DFT results

Task: estimate the EV93 result for Co2Fe2Mn3 in No. 8.
Answer: computed band-gap energy 0.00 eV

Task: estimate the r²SCAN result for WC-type MoN in No. 187.
Answer: density of states within about 0.2 eV of the Fermi energy 0.535 states/eV per atom, avg. Fermi velocity vF 6.437 10⁵ m/s, Hill shear modulus 180.8 GPa, Young's modulus (Voigt–Reuss–Hill average) 466.3 GPa, elastic modulus C11 637.4 GPa and elastic modulus C12 182.7 GPa
As measured, MoN (P63mc) has a shear modulus of 190 GPa (ultrasonic sound velocities).

Q: What does PBEsol+DMFT give for AlSn5Co6 in No. 65 (in the unit cell of Co6Ga5Al)?
A: The largest lasting magnetic moment of any d shell in the paramagnetic regime is 0.198 Bohr magnetons, the largest instantaneous d-shell moment m_inst is 1.250 Bohr magnetons and the quasiparticle mass renormalization is 1.377.

Task: estimate the MS2 result for AuHfSi2 in No. 129 (remark: doubtful: it includes the strain energy of another functional's geometry).
Answer: E_form -0.26 eV per atom

Task: estimate the HISS result for Nb2Mn3Rh in P63/mmc (remark: doubtful: it relaxed to a cell whose proportions differ from the given one's by over 8%).
Answer: volume 13.5 Å³/atom

Task: estimate the rMS-RPBEl result for NiMnSrAs2 in No. 119.
Answer: magnetic moment 0.61 μB/atom

Q: What does HSE06+D3(BJ) give for C8H6BrN3O2 in No. 2 ((001)-plane biaxial strain: -1.2%)?
A: The computed band-gap energy is 3.87 eV.

Task: estimate the PBEsol result for MnFe5Co6 in Cmmm (remark: doubtful; without LO-TO splitting).
Answer: highest Γ-point phonon frequency 297 cm^-1

Task: estimate the PBEsol+SOC result for GaIn5Co8Ru2 in No. 139.
Answer: computed band-gap energy 0.00 eV

Q: What does WC give for Mn2VSi in No. 123 (+3% biaxial strain parallel to (001), zero out-of-plane strain)?
A: The orbital magnetic moment of the most magnetic element is 0.017 Bohr magnetons, the strain energy Es is 33.84 meV per atom and the mean biaxial stress (tension positive) is 15.37 GPa.

Task: estimate the RPA@PBEsol result for MnCo in No. 123 (remark: doubtful: it includes the strain energy of another functional's geometry).
Answer: E_form 0.08 eV per atom

Q: What does GFN1-xTB (tight binding) give for Ni2PtSi4 in No. 166?
A: The Hill shear modulus is 28.22 GPa, the Young's modulus (Voigt–Reuss–Hill average) is 76.30 GPa, the elastic modulus C11 is 144.6 GPa, the elastic modulus C12 is 94.81 GPa, the elastic modulus C13 is 48.61 GPa and the elastic modulus C33 is 118.6 GPa.

Q: What does PET-OMAD-S (machine-learned potential) give for Ta5Nb4 in Fmmm?
A: The Hill shear modulus is 23.21 GPa, the Young's modulus (Voigt–Reuss–Hill average) is 66.45 GPa, the Poisson's ratio (Voigt–Reuss–Hill average) is 0.432, the longitudinal sound speed in the polycrystalline material is 3.801 km s⁻¹, the vt (polycrystal) is 1.318 km s⁻¹ and the Debye temperature (elastic) is 171.4 K.

Task: estimate the N12 result for AlSc6N7 in No. 139 (pressurized to 6 GPa).
Answer: density of states within about 0.4 eV of the Fermi energy 0.036 states/eV per atom

Q: What does PBEsol give for HfCu in No. 221?
A: The elastic modulus C11 is 160.2 GPa, the elastic modulus C12 is 133.5 GPa, the elastic modulus C44 is 49.48 GPa, the Poisson's ratio (Voigt–Reuss–Hill average) is 0.403, the longitudinal sound speed in the polycrystalline material is 3.833 km s⁻¹ and the vt (polycrystal) is 1.542 km s⁻¹.

Q: What does PBEsol give for Fe3LaSr2O9 in No. 164 ((0001)-plane biaxial strain: -1%)?
A: The magnetic moment is 0.64 μB/atom.

Task: estimate the PBEsol result for AlZnCuBa in No. 160.
Answer: density of states within about 0.2 eV of the Fermi energy 0.583 states/eV per atom and avg. Fermi velocity vF 4.623 10⁵ m/s

Q: What does PBEsol give for Ni4Pt3 in No. 146 (remark: without LO-TO splitting)?
A: The highest Γ-point phonon frequency is 234 cm^-1.

Q: What does PET-MAD-S 1.6 (machine-learned potential) give for ZnNa2SiS4 in No. 7 (remark: without LO-TO splitting)?
A: The highest Γ-point phonon frequency is 543 cm^-1.

Q: What does PBEsol+DMFT give for Co5Ir in No. 189 (+3.6% shear deformation between [1-100] and [0001])?
A: The largest lasting magnetic moment of any d shell in the paramagnetic regime is 0.638 Bohr magnetons, the largest instantaneous d-shell moment m_inst is 1.595 Bohr magnetons and the quasiparticle mass renormalization is 1.846.

Q: What does r²SCAN give for Au7Pt3 in No. 38 (in the unit cell of Pt3Pd7)?
A: The computed band-gap energy is 0.00 eV.

Q: What does B3PW91 give for SiNH6F in No. 160?
A: The computed smallest valence-to-conduction band gap at the same k-point is 7.092 eV and the median ħω of optical transitions is 12.57 eV.

Q: What does PBEsol give for IrSr3O6 in No. 225?
A: The computed band-gap energy is 0.00 eV.

Task: estimate the r2SCAN+D3(BJ) result for C20H20F6O4PS12 in No. 2 (pressurized to 1 GPa).
Answer: density of states within about 0.4 eV of the Fermi energy 0.064 states/eV per atom

Task: estimate the HISS result for TiNb2Pb in P42/mmc.
Answer: volume 18.8 Å³/atom

Q: What does PBEsol give for NbFeF6 in No. 225?
A: The volume is 15.9 Å³/atom.
Experiment gives NbFeF6 (R-3) a volume of 14.85 Å³/atom (diffraction).

Task: estimate the MS1 result for Cu3Co2W3 in No. 189 (remark: doubtful: it includes the strain energy of another functional's geometry).
Answer: E_form 0.31 eV per atom

Task: estimate the HSEsol result for 4Hc-TaSe2 in P63mc.
Answer: computed band-gap energy 0.00 eV
Experimentally, TaSe2 (phase not stated) has a band gap of 0 eV (a metal, no gap).

Q: What does MACE-MPA-0 (machine-learned potential) give for ZnHg4Se2Te3 in No. 160?
A: The volume is 33.1 Å³/atom.

Task: estimate the HSE06 result for B5NPSb3 in No. 8.
Answer: computed band-gap energy 0.00 eV

Task: estimate the HSE06 result for CrTiHf2N4 in No. 25 ((100)-plane biaxial strain: -1.6%).
Answer: magnetic moment 0.35 μB/atom

Q: What does HSE06 give for ZrCo5 in F-43m (-3.6% uniaxial strain along [111])?
A: The density of states within about 0.2 eV of the Fermi energy is 0.380 states/eV per atom, the spin polarisation in the vicinity of the Fermi level is -7.91 % and the largest on-site spin moment is 1.889 Bohr magnetons.